Task: estimate the MACE-MPA-0 (machine-learned potential) result for orthorhombic MnPtPd2Fe4 (space group Pmmm, no. 47).
Answer: ΔH_f -0.04 eV atom⁻¹

Task: estimate the AM05 result for tetragonal CoPt2Si6 (space group I4/mmm, no. 139) (applied [100]–[001] shear of +6.75%).
Answer: electronic DOS in a window of about ±0.2 eV centered on the Fermi energy 0.175 states/eV per atom, energy relative to the unstrained structure 12.74 meV/atom and shear stress σ_s 4.173 GPa

Q: What does rev-vdW-DF2 give for hexagonal In2PI (space group P-6m2, no. 187) (at a pressure of 1 GPa)?
A: The mean atomic volume is 35.6 Å³/atom.

In the lab, Ti3Au (Pm-3n) shows a volume of 16.54 Å³/atom (diffraction).
Task: estimate the WC result for β-Ti3Au (space group Pm-3n, no. 223).
Answer: mean atomic volume 16.1 Å³/atom

Q: What does r2SCAN+D3(BJ)-ATM give for Ge3Si3N8 (space group Cc) (remark: doubtful)?
A: The m_h* (harmonic average over directions) is 1.504 m0.

Task: estimate the DFT (PBEsol) result for hexagonal ordered Ru2Ge0.5Si0.5 (space group P-6m2, no. 187).
Answer: volumetric mass density 10.44 g/cm^3, average distance from each atom to its closest neighbor 2.480 angstrom, cell length a 4.205 angstrom, unit cell dimension c 5.246 angstrom and first-shell ⟨d⟩ at the Ru site 2.698 angstrom

Q: What does DFT-LDA give for orthorhombic NaAs (space group P212121, no. 19) (at a pressure of 2 GPa)?
A: The m_e* is 0.26 m0.

Task: estimate the DFT-LDA result for MnFeGaAs (space group P21) (+0.75% biaxial strain in the (010) plane).
Answer: net magnetization 0.78 μB per atom

Task: estimate the EAM (force field) result for PdPt2 (space group P-3m1).
Answer: mean atomic volume 14.9 Å³/atom

Q: What does r2SCAN+rVV10 give for trigonal SbNbCSn (space group P3m1, no. 156) (at a pressure of 0.5 GPa) (remark: doubtful)?
A: The electronic DOS in a window of about ±0.2 eV centered on the Fermi energy is 0.646 states/eV per atom.

Task: estimate the DFT (PBEsol) result for cubic Li2RbBiI6 (space group Fm-3m, no. 225).
Answer: ΔH_f -0.79 eV atom⁻¹

Q: What does DFT (r2SCAN) give for trigonal CdZnSSe (space group P3m1, no. 156)?
A: The frequency of the lowest Γ-point optical mode (negative values denote imaginary frequencies) is 48.02 1/cm.

Task: estimate the rVV10 result for TaZr2SnSe3S5 (space group P3m1).
Answer: electronic DOS in a window of about ±0.4 eV centered on the Fermi energy 0.444 states/eV per atom

Task: estimate the PET-OMat-S (machine-learned potential) result for rhombohedral HgPSe2 (space group R-3m, no. 166).
Answer: K_0 58 GPa

Q: What does DFT (PBEsol) give for tetragonal Ti2PdZn (space group P4/mmm, no. 123) (biaxially strained by -3% in the (001) plane)?
A: The calculated E_g is 0.00 eV.

Task: estimate the SevenNet-l3i5 (machine-learned potential) result for orthorhombic Zr2TiVC4 (space group Pmmm, no. 47) ([100] axis strained uniaxially by +1%).
Answer: mean atomic volume 11.6 Å³/atom

Q: What does DFT (PBEsol) give for monoclinic FeCo2PdB4 (space group Pm, no. 6)?
A: The average distance from the Pd site to its 7 nearest neighbors is 2.246 angstrom.

Q: What does DFT (r2SCAN) give for hexagonal Sr3RuMn2O9 (space group P63/mmc, no. 194)?
A: The net magnetization is 0.00 μB per atom.

Task: estimate the DFT (PBE) result for an isolated sheet of BiSbTe3.
Answer: EA 4.31 eV

Q: What does DFT (PBE) give for tetragonal Ag4Cd2CS2 (space group P4/mmm, no. 123) (at a pressure of 1.5 GPa)?
A: The mean atomic volume is 17.8 Å³/atom.

Q: What does PBEsol+D3(BJ) give for trigonal CdZn5S5Se (space group P3m1, no. 156)?
A: The m_e* is 0.14 m0.

Q: What does DFT (r2SCAN) give for rhombohedral MgCuPCl (space group R3m, no. 160)?
A: The electronic DOS in a window of about ±0.2 eV centered on the Fermi energy is 0.252 states/eV per atom and the average v_F is 6.447 10⁵ m/s.

Q: What does DFT (PBE) give for orthorhombic NiNbSi2 (space group Pmmm, no. 47) (remark: doubtful: it includes the strain energy of another functional's geometry)?
A: The ΔH_f is -0.35 eV atom⁻¹.

Q: What does GFN1-xTB (tight binding) give for tetragonal PbSi4Ge5 (space group I-4m2, no. 119)?
A: The calculated E_g is 0.19 eV.